Calculated properties

ZrTa3C4 [Pm-3m] by r2SCAN meta-GGA → crystal density 12.27 g/cm3, mean nearest-neighbour (NN) spacing 2.260 Å, cell parameter a 4.520 Å, average nearest-neighbor distance at the 6-coordinate Zr site 2.260 Å
h-boron nitride, -2.4% uniaxial strain along [1-100] by GFN1-xTB (tight binding) → volume per atom 9.1 Å3/atom [experiment: unstrained BN (P63/mmc): volume = 9.04 Å³/atom (diffraction)]
Ba2SrSn3O9 [P4/mmm] by SCAN (remark: doubtful: it includes the strain energy of another functional's geometry) → formation energy -2.53 eV per atom
WIrCo2 [Cmcm] by DFT (PBEsol) → volume per atom 12.3 Å3/atom
VGaF3 [Pm-3m], -1% biaxial strain in the (001) plane by r2SCAN0 → net magnetization 0.00 μ_B/atom
Ni2GaS4 [Fd-3m] by HSE06 hybrid DFT → formation energy -0.38 eV per atom
LiFe2B2 [I4/mmm] by SevenNet-l3i5 (machine-learned potential) → G_VRH 53.16 GPa, Hill-averaged Young's modulus 143.4 GPa, largest normal-mode wavenumber at the simulation cell's Brillouin-zone center 956.1 cm^-1, Poisson's ratio (Hill) 0.349
Ba2SrSb2 [P-3m1] by HSE06+SOC → theoretical band-gap energy 0.62 eV
ReFe2Al [F-43m] by DFT (PBEsol) → elastic stiffness coefficient c12 202.3 GPa, elastic stiffness coefficient c44 142.5 GPa, maximum local spin moment 1.810 μ_B, Poisson's ratio (Hill) 0.337
ZrPd7 [Fm-3m], at 3 GPa by optB86b-vdW → N(E) within ~0.2 eV of E_F 0.815 states/eV per atom
Ba3Cu6SiGe2 [C2/m], +2.25% biaxial strain in the (001) plane, other dimensions held by SevenNet-0 (machine-learned potential) → E_strain 10.26 meV per atom, avg. in-plane stress (+ = tension) 3.112 GPa
CoCu3Al6 [P3m1], -1% uniaxial strain along [1-100] by r2SCAN meta-GGA → theoretical band-gap energy 0.00 eV
CoAuCuBi3 [P-3m1] by mTASK → theoretical band-gap energy 0.00 eV
CoNiCu3 [Cm], +5.4% shear strain between [001] and [010] by r2SCAN meta-GGA → net magnetization 0.48 μ_B/atom
CaLa2TiP4 [P2/m] by SCAN+rVV10 → N(E) within ~0.2 eV of E_F 0.160 states/eV per atom
Al7PSb6 [I-4m2] by CAM-B3LYP (remark: doubtful: the k-mesh, or the interpolation on it, may be too coarse) → theoretical band-gap energy 5.98 eV
ordered InTe0.5Se0.5 [P3m1] by sX-LDA → theoretical minimum direct band gap 0.470 eV, m_h* (harmonic average over directions) 0.130 mₑ
Al4P3As [R3m], on the lattice of Ga4P3As by GW (G0W0 from r2SCAN) → theoretical minimum direct band gap 3.117 eV
Nb2RuIrO8 [Imm2], +0.5% biaxial strain in the (001) plane by DFT (PBEsol) → net magnetization 0.07 μ_B/atom
NbSiC2 [P6_3mc] by r2SCAN meta-GGA → crystal density 4.886 g/cm3, mean nearest-neighbour (NN) spacing 1.959 Å, cell parameter a 3.219 Å, unit cell dimension c 10.98 Å, average nearest-neighbor distance at the 4-coordinate Nb site 2.083 Å
C16H24F4CuN2 [C2] by DFT-LDA (remark: doubtful) → m_h* (harmonic average over directions) 8.670 mₑ
bismuth arsenate [I4_1/a] by r2SCAN meta-GGA → electron effective mass m* 0.57 mₑ
ZnNi3S4 [P-43m] by MACE-MPA-0 (machine-learned potential) → formation energy -0.23 eV per atom
Nb3Ag [Pm-3n] by DFT (PBEsol) → K_0 181 GPa